Computed values

Q: What does r2SCAN+rVV10 give for the titanium bismuth arsenide Ti2BiAs3 (space group Fmm2)?
A: The N(E) within ~0.4 eV of E_F is 0.287 states/eV per atom.

Experimentally, TiIr (P4/mmm) has a volume of 14.74 Å³/atom (diffraction).
Q: What does r2SCAN give for L10 TiIr?
A: The average volume per atom is 15 Å3/atom.

Q: What does HSE06 give for RuPt3 intermetallic (space group I4/mmm)?
A: The average volume per atom is 15 Å3/atom.

Task: estimate the PET-MAD-S 1.6 (machine-learned potential) result for the tantalum iridium germanide TaIrGe (space group F-43m).
Answer: incompressibility 191 GPa

As measured, Mn2CoGa (F-43m) has a net moment of 0.512 μB/atom (at 2 K, by magnetometry, on a single crystal).
Q: What does LAK give for Mn2CoGa intermetallic (space group F-43m) (under biaxial strain of +2.4% in the (111) plane)?
A: The net magnetization is 2.0 μ_B/atom.

Q: What does HSEsol give for Ta2Nb3Mn intermetallic (space group R-3m)?
A: The average volume per atom is 17 Å3/atom.

Task: estimate the PBEsol result for PbCd3SeTe3 (space group Pmm2).
Answer: average volume per atom 35 Å3/atom

Q: What does r2SCAN give for NbWRuC3 (space group Amm2)?
A: The average volume per atom is 10 Å3/atom.

Q: What does PBEsol give for GaBAsSb (space group P3m1)?
A: The incompressibility is 75 GPa.

Task: estimate the rVV10 result for AuGaSSe (space group Cm).
Answer: N(E) within ~0.2 eV of E_F 0.245 states/eV per atom

Q: What does HSE06+D3(BJ) give for the aluminum selenide Al2Se5 (space group C2/m) (-3% uniaxial deformation along [010], cell otherwise fixed) (remark: doubtful: the k-points may have missed a band edge, or a crossing of bands)?
A: The calculated band gap is 2.1 eV.

Q: What does PBEsol give for Li2HgSiS3Te (space group Cm)?
A: The lowest zone-center optical phonon frequency (negative if imaginary) is 35.14 cm-1.

Q: What does HSE06 give for HfTa2C2 (space group Immm)?
A: The incompressibility is 231 GPa.

Q: What does rVV10 give for HfSnSe3Te (space group P3m1)?
A: The N(E) within ~0.2 eV of E_F is 0.131 states/eV per atom, the G_H is 17.35 GPa, the aggregate Young's modulus Y (VRH) is 44.24 GPa, the C11 is 88.67 GPa, the C12 is 25.60 GPa and the C13 is 14.62 GPa.

Q: What does r2SCAN give for ordered In0.4Al0.6N (space group R3m) (+2% equibiaxial strain in (0001), other strain components zero) (remark: without LO-TO splitting)?
A: The highest phonon wavenumber at q = 0 (without LO–TO splitting) is 817 cm-1.

Q: What does r2SCAN+rVV10 give for ZrPt2S2Te4 (space group P3m1) (P = 1 GPa)?
A: The relative volume change is -2.751 %.

Q: What does PBEsol give for InBPSb (space group Pmm2)?
A: The average volume per atom is 21 Å3/atom.

Task: estimate the HSE06 result for La2AlCd intermetallic (space group P4/mmm) (remark: without LO-TO splitting).
Answer: highest phonon wavenumber at q = 0 (without LO–TO splitting) 208 cm-1

Q: What does LAK give for Cd5Zn intermetallic (space group P-6m2) (remark: doubtful: it relaxed to a cell whose proportions differ from the given one's by over 8%)?
A: The calculated band gap is 0.0 eV.

Q: What does PET-OMAD-S (machine-learned potential) give for Sc3HfNb2P6 (space group C2/m)?
A: The G_H is 67.48 GPa, the aggregate Young's modulus Y (VRH) is 172.3 GPa, the ν_VRH is 0.276, the longitudinal sound speed in the polycrystalline material is 6.264 km/s, the S-wave velocity of the polycrystalline material is 3.482 km/s and the Debye temperature (elastic) is 448.8 K.

Experimentally, TaNO (P21/c) has a volume of 10.66 Å³/atom (diffraction).
Q: What does PET-OMAD-S (machine-learned potential) give for TaNO (space group I4_1md)?
A: The average volume per atom is 13 Å3/atom.

Q: What does MACE-MPA-0 (machine-learned potential) give for MgIrRhAl (space group F-43m) (remark: without LO-TO splitting)?
A: The highest phonon wavenumber at q = 0 (without LO–TO splitting) is 329 cm-1.

Task: estimate the PBEsol result for Sn6SiO8 (space group F-43m) (remark: without LO-TO splitting).
Answer: highest phonon wavenumber at q = 0 (without LO–TO splitting) 822 cm-1

Q: What does vdW-DF3-opt1 give for Cd2HgSe3 (space group P3m1)?
A: The average volume per atom is 29 Å3/atom.